First-principles data

* BaSrZrPbO6 (space group Pmm2): PBE volumetric mass density 6.667 g cm⁻³, mean nearest-neighbor separation 2.234 Å, lattice constant a 5.984 Å, lattice constant b 6.011 Å, cell parameter along the c axis 4.288 Å, mean Zr-site bond distance (CN = 5) 2.076 Å
* ordered Si0.5Ge0.5 (space group R-3m): LDA volumetric mass density 3.991 g cm⁻³, mean nearest-neighbor separation 2.378 Å, lattice constant a 3.897 Å, cell parameter along the c axis 19.11 Å, mean Si-site bond distance (CN = 4) 2.374 Å
* C3Si (space group R3m): PBE volumetric mass density 3.251 g cm⁻³, mean nearest-neighbor separation 1.648 Å, lattice constant a 2.838 Å, cell parameter along the c axis 14.08 Å, mean C-site bond distance (CN = 4) 1.724 Å
* ordered WSe0.5Te1.5 (space group P3m1): rev-vdW-DF2 volumetric mass density 9.503 g cm⁻³, mean nearest-neighbor separation 2.677 Å
* Mg2InN (space group Cmcm): PBE volumetric mass density 4.233 g cm⁻³, mean nearest-neighbor separation 2.340 Å, lattice constant a 3.249 Å, lattice constant b 20.37 Å, cell parameter along the c axis 4.206 Å, average Mg-site bond length (first coordination sphere) 2.150 Å
* LaAlSi (space group I41md): r2SCAN volumetric mass density 4.682 g cm⁻³, mean nearest-neighbor separation 2.716 Å, lattice constant a 4.334 Å, cell parameter along the c axis 14.65 Å, mean Si-site bond distance (CN = 3) 2.472 Å; vs measured: a = 4.306, c = 14.664 Å (single crystal, 150 K, single-crystal X-ray diffraction)
* Ce3Hg (space group I4/mmm): PBEsol volumetric mass density 10.41 g cm⁻³, mean nearest-neighbor separation 3.246 Å, lattice constant a 4.590 Å, cell parameter along the c axis 9.405 Å, mean Ce-site bond distance (CN = 12) 3.272 Å
* Pd5Co3Ni2 (space group Cmmm): PBE volumetric mass density 10.31 g cm⁻³, mean nearest-neighbor separation 2.640 Å, lattice constant a 3.796 Å, lattice constant b 19.02 Å, cell parameter along the c axis 3.687 Å, mean Pd-site bond distance (CN = 12) 2.660 Å
* CoPdSi4 (space group R-3m): PBE volumetric mass density 5.325 g cm⁻³, mean nearest-neighbor separation 2.346 Å, lattice constant a 3.878 Å, cell parameter along the c axis 39.90 Å, mean Pd-site bond distance (CN = 8) 2.496 Å
* cubic Laves phase Au2Na: PBEsol volumetric mass density 11.68 g cm⁻³, mean nearest-neighbor separation 2.915 Å, lattice constant a 7.797 Å, mean Na-site bond distance (CN = 16) 3.269 Å; vs measured: a = 7.81 Å (Cu2Mg type (C15))
* ordered Hf0.5Ti0.5N (space group P4/mmm): PBEsol volumetric mass density 10.11 g cm⁻³, mean nearest-neighbor separation 2.181 Å, lattice constant a 3.096 Å, cell parameter along the c axis 4.361 Å, mean Ti-site bond distance (CN = 6) 2.186 Å
* ScAlO3 (space group P4/mbm): r2SCAN volumetric mass density 4.257 g cm⁻³, mean nearest-neighbor separation 1.913 Å, lattice constant a 5.096 Å, cell parameter along the c axis 3.603 Å, minimum distance from Al to any other atom 1.802 Å; vs measured: ScAlO3 (perovskite, Pnma): density 4.28 g/cm³
* MnAu3 (space group Cmmm): PBEsol (remark: not the ground state) volumetric mass density 16.28 g cm⁻³, mean nearest-neighbor separation 2.824 Å, lattice constant a 5.656 Å, lattice constant b 7.656 Å, cell parameter along the c axis 3.042 Å, mean Au-site bond distance (CN = 12) 2.861 Å
* ordered Hf0.75Ti0.25Se2 (space group Cmmm): PBEsol volumetric mass density 7.747 g cm⁻³, mean nearest-neighbor separation 2.691 Å, lattice constant a 8.165 Å, lattice constant b 13.08 Å, cell parameter along the c axis 4.877 Å, average Se-site bond length (first coordination sphere) 3.009 Å
* Fe2Pd (space group P-6m2): PBEsol (remark: doubtful) volumetric mass density 9.502 g cm⁻³, mean nearest-neighbor separation 2.586 Å, cell parameter along the c axis 12.70 Å, mean Fe-site bond distance (CN = 12) 2.611 Å
* Co4HfTaSi4 (space group Cmmm): PBE volumetric mass density 9.007 g cm⁻³, mean nearest-neighbor separation 2.349 Å, lattice constant a 5.197 Å, lattice constant b 9.659 Å, cell parameter along the c axis 5.197 Å, mean Ta-site bond distance (CN = 16) 2.937 Å
* half-Heusler MgAuSn (space group F-43m): r2SCAN volumetric mass density 8.471 g cm⁻³, mean nearest-neighbor separation 2.787 Å, lattice constant a 6.436 Å, mean Mg-site bond distance (CN = 4) 2.787 Å; vs measured: a = 6.41 Å (diffraction)
* PbMgSSe (space group R3m): PBEsol volumetric mass density 4.867 g cm⁻³, mean nearest-neighbor separation 2.599 Å, lattice constant a 4.095 Å, cell parameter along the c axis 24.14 Å, mean Mg-site bond distance (CN = 4) 2.503 Å
* ordered CsSnBr0.5Cl2.5 (space group I4/mmm): r2SCAN volumetric mass density 3.583 g cm⁻³, mean nearest-neighbor separation 3.024 Å, lattice constant a 7.862 Å, cell parameter along the c axis 11.40 Å, mean Sn-site bond distance (CN = 6) 2.804 Å
* Mo2Ni (space group P-3m1): PBEsol volumetric mass density 9.975 g cm⁻³, mean nearest-neighbor separation 2.632 Å, lattice constant a 2.674 Å, cell parameter along the c axis 6.737 Å, mean Mo-site bond distance (CN = 12) 2.724 Å
* Ni3Sn3In (space group Cm): PBE volumetric mass density 8.350 g cm⁻³, mean nearest-neighbor separation 2.603 Å, lattice constant a 12.40 Å, lattice constant b 4.118 Å, cell parameter along the c axis 5.223 Å, ∠(a, c) of the conventional cell 105.2 deg
* Cu2InGaO5 (space group P63/mmc): PBE volumetric mass density 5.978 g cm⁻³, mean nearest-neighbor separation 1.989 Å, lattice constant a 3.407 Å, cell parameter along the c axis 21.64 Å, mean Cu-site bond distance (CN = 4) 2.004 Å
* ordered Ga0.5Al0.5As (space group Cm): r2SCAN volumetric mass density 4.486 g cm⁻³, mean nearest-neighbor separation 2.455 Å
* NbTeF2 (space group P4/mmm): PBEsol volumetric mass density 4.882 g cm⁻³, mean nearest-neighbor separation 2.189 Å, lattice constant a 4.044 Å, cell parameter along the c axis 5.378 Å, mean Nb-site bond distance (CN = 4) 2.022 Å
* SnCuSi2O6 (space group C2/c): r2SCAN volumetric mass density 4.347 g cm⁻³, mean nearest-neighbor separation 1.704 Å, lattice constant a 11.06 Å, lattice constant b 9.137 Å, cell parameter along the c axis 5.421 Å, ∠(a, c) of the conventional cell 111.1 deg
* HfZr2C3 (space group P-3m1): PBE volumetric mass density 8.524 g cm⁻³, mean nearest-neighbor separation 2.340 Å, lattice constant a 3.316 Å, cell parameter along the c axis 8.120 Å, mean Zr-site bond distance (CN = 6) 2.352 Å
* LaAuSb2 (space group P4/nmm): PBEsol volumetric mass density 9.514 g cm⁻³, mean nearest-neighbor separation 3.009 Å, lattice constant a 4.421 Å, cell parameter along the c axis 10.35 Å, mean La-site bond distance (CN = 12) 3.346 Å; vs measured: a = 4.434, c = 10.472 Å (tetragonal ZrCuSi2 type, powder XRD)
* ordered Nb0.5Ta0.5C (space group R-3m): PBEsol volumetric mass density 11.26 g cm⁻³, mean nearest-neighbor separation 2.217 Å, lattice constant a 3.142 Å, cell parameter along the c axis 15.41 Å, mean Nb-site bond distance (CN = 6) 2.233 Å
* CrFePtAu (space group Pmm2): PBEsol volumetric mass density 14.66 g cm⁻³, mean nearest-neighbor separation 2.602 Å, lattice constant a 2.742 Å, lattice constant b 3.809 Å, cell parameter along the c axis 5.422 Å, mean Au-site bond distance (CN = 12) 2.746 Å
* ordered TaSe1.25S0.75 (space group Cm): r²SCAN+D3(BJ) volumetric mass density 7.891 g cm⁻³, mean nearest-neighbor separation 2.513 Å, lattice constant a 11.79 Å, lattice constant b 6.818 Å, cell parameter along the c axis 7.521 Å, ∠(a, c) of the conventional cell 122.3 deg
* MoP (space group Fm-3m): PBEsol volumetric mass density 7.174 g cm⁻³, mean nearest-neighbor separation 2.449 Å, lattice constant a 4.898 Å, minimum distance from Mo to any other atom 2.449 Å; vs measured: MoP (P-6m2): density 7.34 g/cm³
* LaAlSi2O7 (space group C2): PBEsol volumetric mass density 4.349 g cm⁻³, mean nearest-neighbor separation 1.724 Å, lattice constant a 6.737 Å, lattice constant b 8.345 Å, cell parameter along the c axis 4.592 Å, ∠(a, c) of the conventional cell 98.79 deg